crystal & space group & system & lab value & method & theoretical lowest direct bandgap [eV] \\
\hline
AlN & - & (110) thin film, thickness: approx. 11 Å & - & HSE06@PBE & 4.049 \\
ordered Sc0.5Ga0.5N & #156 & - & - & GGA-PBE & 2.171 \\
TlBiSeTe & #160 & - & - & GGA-PBEsol & 0.187 \\
hexagonal GeO2(0001) & - & 11.4 Å thin film & bulk GeO2 (hexagonal, quartz type, P3121): band gap = 6.6 eV & HSE06@PBE & 5.696 \\
chalcopyrite AgAlTe2(110) & - & 13.2 Å thin film & bulk AgAlTe2 (chalcopyrite, I-42d): band gap = 2.27 eV (direct) & HSE06@PBE & 2.328 \\
HfO2 & Pca21 & (010) surface, 5.0 Å film & bulk HfO2 (monoclinic, P21/c): smallest direct gap = 5.61 eV (powder, 300 K, diffuse reflectance) & GGA-PBEsol & 3.698 \\
ordered HgS0.5Se0.5(010) & #8 & 10.6 Å thin film & - & HSE06 hybrid DFT & 1.469 \\
ordered K0.5Rb0.5Au(110) & #225 & 11.6 Å thin film & - & HSE06 hybrid DFT & 0.915 \\